When wurtz-stannite Cu2CdSiSe4 is calculated with DD-r²SCANH with spin-orbit coupling, the calculated band gap is 1.57 eV. We ran DFT-HSE06 on LaHfSbO6 [P312] and found that its calculated band gap is 5.26 eV. We ran DFT-HSE06 on cubic perovskite rubidium trifluorozincate and found that its calculated band gap is 6.36 eV. We ran DFT-r2SCAN on Sr2Ir2In [C2/c] and found that its calculated band gap is 0.00 eV. Experimentally, YBiO3 (defective fluorite-type cubic, Fm-3m) has a smallest direct gap of 3.6 eV (film, spectroscopic ellipsometry and optical transmission). When YBiO3 [R3c] is calculated with rev-vdW-DF2, the calculated band gap is 3.11 eV. We ran DD-RSH-CAM with spin-orbit coupling on Y2HfO5 [Cmcm] and found that its calculated band gap is 7.36 eV. We ran DFT-HSE06 on AlSbO3 [P21/c] and found that its calculated band gap is 3.55 eV. We ran DFT-HSE06 on CaCdZn2Se4 [I-42m] and found that its calculated band gap is 2.41 eV. When Pd3InSn [Cmcm] is calculated with DFT-r2SCAN, the calculated band gap is 0.00 eV. When LiSmTe2 [R-3m] is calculated with DD-r²SCANH (remark: 4f levels left out), the calculated band gap is 1.78 eV. When Na3Ag3W2O6F6 [R-3] is calculated with DFT-HSE06, the calculated band gap is 4.02 eV. When SrScIO6 [P312] is calculated with an optimally tuned hybrid with spin-orbit coupling, the calculated band gap is 5.61 eV. We ran DFT-HSE06 on AgMgGaSe3 [C222] and found that its calculated band gap is 1.65 eV. We ran DFT-HSE06 on HgTa2O6 [Pbcn] and found that its calculated band gap is 3.72 eV. We ran DFT-HSE06 on MgCd4Te5 [I-4] and found that its calculated band gap is 1.93 eV. When Bi2Sn2S5 [P-3m1] is calculated with DFT-HSE06, the calculated band gap is 0.75 eV. As measured, LiNb0.75Ta0.25O3 (alloy, R3c) has a band gap of 4.1 eV (diffuse reflectance). We ran DFT-HSE06 on Li4TaNb3O12 [R3] and found that its calculated band gap is 5.13 eV. When Ba2Cu2ZrSe5 [C2/m] is calculated with DFT-HSE06, the calculated band gap is 0.78 eV. When CsHgI3 [C2/m] is calculated with G0W0 with spin-orbit coupling, the calculated band gap is 3.37 eV. When AgAl3As2Te2 [P-4m2] (start: r²SCAN) is calculated with GW (G0W0@r²SCAN), the calculated band gap is 1.90 eV. When GaAlN2 [P3m1] is calculated with DFT-HSE06, the calculated band gap is 4.21 eV. When pseudobrookite Ga2TiO5 is calculated with DD-r²SCANH with spin-orbit coupling, the calculated band gap is 5.53 eV. We ran DFT-r2SCAN on Sc2MgN [P63/mmc] and found that its calculated band gap is 0.00 eV. When Pb8Ti8O23 [Pm] is calculated with DFT-HSE06, the calculated band gap is 0.81 eV. Experimentally, In2O3 (Ia-3) has a band gap of 2.7 eV (bixbyite, indirect, from optical absorption, approximate). We ran DFT-HSE06 on bixbyite indium sesquioxide and found that its calculated band gap is 2.63 eV. When Cd2Zn2Te3Se [C2] is calculated with DFT-HSE06, the calculated band gap is 1.68 eV. We ran r²SCAN+rVV10 on Hf3Ni3Sb4 [I-43d] and found that its calculated band gap is 0.66 eV. When In2V2O7 [C2/m] is calculated with DFT-HSE06, the calculated band gap is 1.28 eV. When PtCd [P4/mmm] is calculated with DFT-r2SCAN, the calculated band gap is 0.00 eV. When Sr3Ga2O6 [I4/mmm] is calculated with DFT-HSE06, the calculated band gap is 2.84 eV. We ran DFT-r2SCAN on ZrTiZn2 [P4/mmm] and found that its calculated band gap is 0.00 eV. When SrCaYRuO6 [Pc] is calculated with DFT-HSE06, the calculated band gap is 2.48 eV.